formula & space group & method & isotropic shear modulus [GPa] & isotropic Young's modulus [GPa] & isotropic Poisson's ratio & elastic constant C11 [GPa] & elastic constant C12 [GPa] & elastic constant C13 [GPa] & measured \\
\hline
A15 Mo$_3$Si & Pm$\bar{3}$n & PBEsol & 139 & 356 & 0.279 & 503 & 152 & 152 & Young's modulus = 294.2 GPa (293 K), C11 = 505 GPa (single crystal, nanoindentation) \\
Ta$_4$AlC$_3$ MAX phase & - & vdW-DF-cx & 158 & 391 & 0.237 & 460 & 156 & 153 & shear modulus = 132 GPa (β, 413 MAX phase), Young's modulus = 324 GPa, Poisson's ratio = 0.23 (β) \\
sillenite-type Bi$_{12}$TiO$_{20}$ & - & vdW-DF2 & 25.5 & 65.0 & 0.275 & 99.0 & 22.7 & 22.7 & C11 = 112 GPa (295 K, piezoelectric resonance), C12 = 28 GPa (295 K) \\
LiSrAlF$_6$ (LiSAF) & - & PBE0 & 31.7 & 81.5 & 0.285 & 102 & 38.1 & 45.6 & Young's modulus = 109 GPa (trigonal, 300 K) \\
corundum-type Cr$_2$O$_3$ & - & PBE & 99.6 & 257 & 0.293 & 308 & 129 & 169 & shear modulus = 123.2 GPa (eskolaite, single crystal, 298 K, isotropic average), Young's modulus = 314 GPa (experimental value quoted through Pina et al.), Poisson's ratio = 0.266 (isotropic average of measured elastic constants), C11 = 374 GPa (eskolaite, 298 K), C12 = 148 GPa (eskolaite, 298 K), C13 = 175 GPa (eskolaite, 298 K) \\
schreibersite (Fe$_3$P) & - & r2SCAN & 73.5 & 194 & 0.319 & 245 & 175 & 120 & - \\
greenockite (CdS) & - & PBE+D3 & 15.7 & 43.2 & 0.377 & 80.8 & 51.0 & 43.6 & shear modulus = 15 GPa (hexagonal, 293 K, polycrystal average from single-crystal data), Young's modulus = 42 GPa, Poisson's ratio = 0.38, C11 = 90.7 GPa, C12 = 58.1 GPa (wurtzite, 300 K), C13 = 46.2 GPa (hexagonal, single crystal, constant electric field) \\
hcp Tm & P63/mmc & revTPSS & 33.3 & 81.1 & 0.219 & 93.3 & 28.0 & 23.1 & shear modulus = 30.4 GPa (hcp, 300 K), Young's modulus = 74 GPa (hcp, 300 K), Poisson's ratio = 0.213 (298 K), C11 = 92.5 GPa (ultrasonic velocities at room temperature), C12 = 33.5 GPa (ultrasonic velocities at room temperature) \\
RbTi2(PO4)3 & R-3c & r2SCAN+rVV10 & 61.7 & 159 & 0.292 & 176 & 72.8 & 112 & - \\
Ta & Im$\bar{3}$m & PBE & 64.9 & 175 & 0.351 & 265 & 162 & 162 & shear modulus = 70 GPa, Young's modulus = 185 GPa (bcc, 293 K), Poisson's ratio = 0.34 (bcc, 298 K), C11 = 262 GPa (bcc), C12 = 154.46 GPa (cubic, single crystal, 298 K) \\
Ga1 Sb1 & - & PBE & 29.3 & 72.1 & 0.231 & 72.4 & 30.9 & 30.9 & shear modulus = 34.2 GPa (isotropic average of measured elastic constants), Young's modulus = 76 GPa (cubic, 298 K), Poisson's ratio = 0.3 (sphalerite), C11 = 88.5 GPa (single crystal, 298 K, adiabatic), C12 = 40.4 GPa (single crystal, 298 K, adiabatic) \\
scheelite ZrGeO$_4$ & - & r2SCAN+D3 & 99.6 & 261 & 0.313 & 427 & 182 & 142 & - \\
perovskite KMgF$_3$ & Pm$\bar{3}$m & r2SCAN & 51.5 & 127 & 0.230 & 149 & 42.5 & 42.5 & shear modulus = 48.86 GPa (perovskite, single crystal, 298 K, Hill average of single-crystal constants, ultrasonic pulse), Poisson's ratio = 0.233 (cubic perovskite, 293 K, Hill average of single-crystal elastic constants, ultrasonic pulse), C11 = 138 GPa, C12 = 43.6 GPa \\
cubic BaZrO3 & Pm-3m & HSE06+D3 & 108 & 267 & 0.243 & 346 & 87.7 & 87.7 & shear modulus = 97.2 GPa (polycrystal, 96% dense, 298 K), Young's modulus = 243 GPa, Poisson's ratio = 0.31 \\
KTaO3 & Pm-3m & r2SCAN0 & 145 & 358 & 0.235 & 496 & 90.3 & 90.3 & shear modulus = 124 GPa, Young's modulus = 316 GPa, Poisson's ratio = 0.27, C11 = 393.6 GPa, C12 = 103 GPa (cubic, single crystal, 298 K) \\
hcp Gd & P63/mmc & vdW-DF-cx & 23.8 & 59.0 & 0.238 & 73.8 & 25.3 & 16.2 & shear modulus = 21.8 GPa (α, hcp, 300 K), Young's modulus = 55.8 GPa (α, close-packed hexagonal, 300 K), Poisson's ratio = 0.259 (α, 298 K), C11 = 67.8 GPa (hexagonal, single crystal, 298 K), C12 = 25.6 GPa (hexagonal, single crystal, 298 K), C13 = 20.7 GPa (single crystal) \\